Cd₂SrSb₂ [No. 164] by r2SCAN -> formation energy from the elements -0.7 eV/atom
Au₃Hf [No. 59] by r²SCAN+rVV10, corrected for spin-orbit coupling -> formation energy from the elements -0.5 eV/atom
alpha-Sr₃P₂O₈ by HSEsol -> bulk modulus B_0 100 GPa [lab value: bulk modulus 89.5 GPa (powder, room-temperature synchrotron XRD in multianvil press to 20 GPa)]
scheelite-type MoSrO₄ by r²SCANh (remark: the highest polar mode's) -> ω_TO(Γ) 822 cm⁻¹
half-Heusler HfNiSn [F-43m] by OFR2 -> bulk modulus B_0 139 GPa
monoclinic WO₃ [No. 14], on the r2SCAN structure by r²SCAN0 -> theoretical minimum direct band gap 3.91 eV [lab value: smallest direct gap 3.5 eV (direct optical gap, photoelectrochemical)]
CuSr₂O₂Br₂ [No. 139] by HSEsol (remark: in its own antiferromagnetic order) -> net magnetic moment μ 0.0 μB/atom
SbF₃ [No. 40] by BLYP -> a-axis length 7.180 angstrom, b-axis length 8.080 angstrom, unit cell dimension c 5.382 angstrom [lab value: a = 7.26, b = 7.46, c = 4.95 Å (single crystal, single-crystal diffraction, on the paper's own axes)]
Rb₂Zn₃Se₄O₁₂ [No. 14] by r²SCAN0 -> theoretical minimum direct band gap 6.77 eV
Al₂NiY [No. 63] by r²SCAN0 -> volume per atom 18 A^3/atom
PbTlI₃ [No. 63] by AM05 -> a-axis length 4.618 angstrom, b-axis length 15.224 angstrom, unit cell dimension c 11.802 angstrom [lab value: a = 4.625, b = 14.885, c = 11.857 Å (diffraction, on the paper's own axes)]
InHg₇S₆Cl₅ [No. 2], on the r2SCAN+rVV10 structure by G0W0 and the Wannier-Mott model, for the lowest exciton, which may be dark or indirect (remark: with the binding by the Wannier–Mott model) -> theoretical optical bandgap 2.65 eV [lab value: InHg7S6Cl5 (triclinic): band gap 2.54 eV]